Calculated properties

Calculations on orthorhombic ScNbPt₂Sn₂ (#31) with r2SCAN yield a maximum e33 over all directions of 0.19 C/m2, a maximum longitudinal piezoelectric coefficient d33* of 1.3 pC/N, a maximum shear piezoelectric charge constant of 2.4 pC/N, an unsigned hydrostatic piezo coefficient dh of 0.1 pC/N, a largest longitudinal piezoelectric voltage constant of 6.5 mV m/N and a largest squared thickness coupling factor of 0.1 %.

With r2SCAN+rVV10, we obtain for orthorhombic CsAgUSe₃ (#63) an average volume per atom of 30.1 Å3/atom. Experiment gives it a volume of 29.85 Å³/atom (153 K, diffraction).

Calculations on rhombohedral ordered GeSe₀.₅S₀.₅ (#160) (temperature: 300 K) with r2SCAN+rVV10 yield a κ_lat of 1.8 W/(m·K), a lattice thermal conductivity κ_pure of isotopically pure material of 1.8 W/(m·K), a lattice thermal conductivity at a crystallite size of 100 nm of 1.5 W/(m·K), a lattice heat diffusivity of 1.2 mm²/s, a CV/V of 1.57 MJ/(m³ K) and a heat-capacity-weighted phonon–phonon linewidth in per cent of frequency of 5.9.

Calculations on monoclinic BiScS₃ (#11) with r2SCAN+rVV10 and r2SCAN yield an average LO phonon energy of 32 meV.

With r2SCAN, we obtain for tetragonal SrAg₂Ge₂ (#139) an intraband plasma frequency Ωp of 5.3 eV, a r.m.s. band velocity at the Fermi level of 0.89 ×10⁶ m/s, an ω_log of 12 meV, an Allen–Dynes root-mean-square phonon frequency ω2 of 15 meV, a λ⟨ω²⟩ of 79 meV² and a median phonon energy weighted by α²F(ω)/ω of 13 meV.

With HSE06+SOC, we obtain for p-type carriers in monoclinic BaMg₃Sn₂ (#12) a thermoelectric power (TEP) at 900 K with doping of 1e+18 per cubic centimetre of 20 uV/K, a thermoelectric power (TEP) at 900 K with doping of 1e+19 per cubic centimetre of 20 uV/K, a thermoelectric power (TEP) at 900 K with doping of 1e+20 per cubic centimetre of 22 uV/K and a thermoelectric power (TEP) at 900 K with doping of 1e+21 per cubic centimetre of 31 uV/K.

With r2SCAN, we obtain for orthorhombic ordered Ga₀.₂₅Al₀.₇₅N (#31) an average on-site force constant of Ga of 305 N/m, an average on-site force constant of Al of 351 N/m and an average on-site force constant of N of 338 N/m.

With HSE06+SOC, we obtain for p-type carriers in monoclinic Sr₂GeF₈ (#12) a thermoelectric power (TEP) at 600 K with doping of 1e+18 per cubic centimetre of 766 uV/K, a thermoelectric power (TEP) at 600 K with doping of 1e+19 per cubic centimetre of 568 uV/K, a thermoelectric power (TEP) at 600 K with doping of 1e+20 per cubic centimetre of 369 uV/K and a thermoelectric power (TEP) at 600 K with doping of 1e+21 per cubic centimetre of 166 uV/K.

With r2SCAN, we obtain for GaIrSe3 (Pnma) an ωLO,max of 290 cm^-1.

Calculations on mobile electrons in tetragonal B₂CS (#122) with r2SCAN+SOC yield a thermoelectric power (TEP) at 300 K with doping of 1e+18 per cubic centimetre of -474 uV/K, a thermoelectric power (TEP) at 300 K with doping of 1e+19 per cubic centimetre of -278 uV/K, a thermoelectric power (TEP) at 300 K with doping of 1e+20 per cubic centimetre of -111 uV/K and a thermoelectric power (TEP) at 300 K with doping of 1e+21 per cubic centimetre of -27 uV/K.

With r2SCAN+SOC, we obtain for electrons in BaInAsO (Pmc21) (remark: The undoped crystal's own electrons and holes change the coefficient by 10 μV/K or more up to 10¹⁸ per cm³ at 900 K, and the second set's often at heavier doping and lower temperature too. Those values hang on the gap, and on giving electrons and holes the same relaxation time. r2SCAN usually makes a gap too narrow. HSE06 gives these bands a gap of 1.08 eV) a thermoelectric power (TEP) at 900 K with doping of 1e+18 per cubic centimetre of -296 uV/K, a thermoelectric power (TEP) at 900 K with doping of 1e+19 per cubic centimetre of -302 uV/K and a thermoelectric power (TEP) at 900 K with doping of 1e+20 per cubic centimetre of -137 uV/K.

With r2SCAN, we obtain for layered perovskite K₂MgF₄ a shortest Mg–F bond length of 1.98 Å and a shortest K–F bond length of 2.63 Å.

Calculations on orthorhombic Sm₄O₄Se₃ (#38) (temperature: 300 K) with r2SCAN yield a median speed of heat-carrying phonons along the lowest-κ direction of 1.8 km s⁻¹ and a median relaxation time of heat-carrying phonons along the lowest-κ direction of 27 ps.

With r2SCAN, we obtain for tetragonal AgCu₂TaS₄ (#111) an average on-site force constant of Ag of 54 N/m, an average on-site force constant of Cu of 79 N/m, an average on-site force constant of Ta of 428 N/m and an average on-site force constant of S of 159 N/m.

With HSE06+SOC, we obtain for mobile electrons in hexagonal Sc₂(SeO₃)₃ (#176) a thermoelectric power (TEP) at 900 K with doping of 1e+18 per cubic centimetre of -673 uV/K, a thermoelectric power (TEP) at 900 K with doping of 1e+19 per cubic centimetre of -475 uV/K, a thermoelectric power (TEP) at 900 K with doping of 1e+20 per cubic centimetre of -280 uV/K and a thermoelectric power (TEP) at 900 K with doping of 1e+21 per cubic centimetre of -104 uV/K.

Calculations on kagome-staircase Ni₃V₂O₈ with r2SCAN+U yield a rate of change of the top mode's frequency with pressure of 3.1 cm-1/GPa, a Grüneisen parameter of the highest-frequency mode of 0.50, a min. Grüneisen γ (modes ≥ 50 cm-1) of 0.1 and an incompressibility of 142 GPa. In the lab, Ni3V2O8 (Cmce) shows a bulk modulus of 143 GPa (powder, high-pressure X-ray diffraction to 7.6 GPa).